Au$_6$Cu$_5$ in Immm; DFT-PBEsol; electronic DOS in a window of about ±0.4 eV centered on the Fermi energy 0.280 states/eV per atom
Ta$_5$VRhNi in P1, P1 ordered phase, 58% dissimilar pairs; DFT (LDA); electronic DOS in a window of about ±0.4 eV centered on the Fermi energy 0.963 states/eV per atom
VSn$_3$Se$_8$ in P2/m; v2-sregTM; electronic DOS in a window of about ±0.4 eV centered on the Fermi energy 0.402 states/eV per atom; spin polarisation near the Fermi level 43.51 %; maximum local spin moment 1.146 μB
Nb$_3$Si$_5$C$_8$ in P3m1, under 8 GPa; WC; electronic DOS in a window of about ±0.4 eV centered on the Fermi energy 0.346 states/eV per atom
MoNi$_9$Sb$_2$ in P4/mmm; v2-sregTM; electronic DOS in a window of about ±0.4 eV centered on the Fermi energy 0.954 states/eV per atom
TiCo$_4$Ge$_6$ in I$\bar{4}$2m; DFT-r2SCAN (remark: doubtful: the average over energy may be far from the value at the Fermi level itself, and can even change the other way); electronic DOS in a window of about ±0.4 eV centered on the Fermi energy 0.529 states/eV per atom
C$_{26}$H$_{12}$Br$_4$GaS$_{14}$ in P2$_1$/m, under biaxial strain of -1.6% in the (001) plane; SOGGA; electronic DOS in a window of about ±0.4 eV centered on the Fermi energy 0.051 states/eV per atom
D019 Fe$_3$Ge in P6$_3$/mmc, parallel spin alignment; TM; electronic DOS in a window of about ±0.4 eV centered on the Fermi energy 0.656 states/eV per atom; spin polarisation near the Fermi level -16.60 %; maximum local spin moment 2.197 μB; vs experiment: Fe3Ge (hexagonal kagome, Mn3Sn type, P63/mmc): ordered moment = 2 μB (for Fe)
MgY2Ni9 in R3m, +1.5% biaxial strain in the (10-10) plane, other dimensions held; DFT-PBEsol; electronic DOS in a window of about ±0.4 eV centered on the Fermi energy 1.050 states/eV per atom; spin polarisation near the Fermi level -17.70 %; maximum local spin moment 0.233 μB; energy difference ΔE with respect to the unstrained lattice 6.283 meV per atom; average in-plane stress (tensile positive) 4.812 GPa
CoPt2Ni8 in C2/m, +0.5% biaxial strain in the (010) plane; DFT-r2SCAN; electronic DOS in a window of about ±0.4 eV centered on the Fermi energy 1.071 states/eV per atom; spin polarisation near the Fermi level -70.49 %; maximum local spin moment 2.044 μB
Fe$_4$Pd$_4$Ni$_5$ in I4/m; DFT-PBEsol; electronic DOS in a window of about ±0.4 eV centered on the Fermi energy 0.843 states/eV per atom; spin polarisation near the Fermi level -61.22 %; maximum local spin moment 2.962 μB
InAl$_7$N$_2$As$_6$ in Pmm2; DFT-r2SCAN; electronic DOS in a window of about ±0.4 eV centered on the Fermi energy 0.104 states/eV per atom
HfW4Se5Te5 in P3m1; DFT-HSE06; electronic DOS in a window of about ±0.4 eV centered on the Fermi energy 0.343 states/eV per atom
ScFeSi in Pnma; DFT-PBEsol; electronic DOS in a window of about ±0.4 eV centered on the Fermi energy 0.981 states/eV per atom
TaTiW$_2$ in Pm$\bar{3}$m; optB86b-vdW; electronic DOS in a window of about ±0.4 eV centered on the Fermi energy 1.177 states/eV per atom
Hf$_5$S$_2$Se$_6$Te$_2$ in P3m1, biaxially strained by +2.4% in the (0001) plane, cell otherwise fixed; DFT (LDA); electronic DOS in a window of about ±0.4 eV centered on the Fermi energy 0.220 states/eV per atom
Nb$_{15}$In in Pm$\bar{3}$m; vdW-DF2; electronic DOS in a window of about ±0.4 eV centered on the Fermi energy 1.134 states/eV per atom
Ga2NSb in P3m1; DFT-HSE06; electronic DOS in a window of about ±0.4 eV centered on the Fermi energy 0.224 states/eV per atom
InPbSb in Cm; DFT-PBEsol; electronic DOS in a window of about ±0.4 eV centered on the Fermi energy 0.485 states/eV per atom
Pt$_2$NiAgCo$_8$ in P2/m, +2% strain along [010], no Poisson relaxation; DFT-PBEsol; electronic DOS in a window of about ±0.4 eV centered on the Fermi energy 1.107 states/eV per atom; spin polarisation near the Fermi level -66.04 %; maximum local spin moment 1.790 μB; energy difference ΔE with respect to the unstrained lattice 4.290 meV per atom; uniaxial stress σ (positive in tension) 5.547 GPa
Ta2Sn3Te10 in P-3m1, +2% biaxial strain in the (0001) plane; BEEF-vdW; electronic DOS in a window of about ±0.4 eV centered on the Fermi energy 0.577 states/eV per atom
Fe$_{13}$Ge$_3$ in Pm$\bar{3}$m, uniaxial [111] strain of +3%; HSE12s; electronic DOS in a window of about ±0.4 eV centered on the Fermi energy 0.241 states/eV per atom; spin polarisation near the Fermi level -17.01 %; maximum local spin moment 3.267 μB
TiNbRh$_6$Pb$_4$ in Cmmm; DFT-PBEsol; electronic DOS in a window of about ±0.4 eV centered on the Fermi energy 0.739 states/eV per atom; polycrystalline shear modulus in the Voigt-Reuss-Hill approximation 32.53 GPa; E$_{VRH}$ 91.20 GPa; Poisson's ratio (Voigt–Reuss–Hill average) 0.402; polycrystalline longitudinal sound velocity 3.944 km/s; isotropic aggregate V$_S$ 1.598 km/s
Sc4CSeS2 in Cmmm; DFT-r2SCAN; electronic DOS in a window of about ±0.4 eV centered on the Fermi energy 0.318 states/eV per atom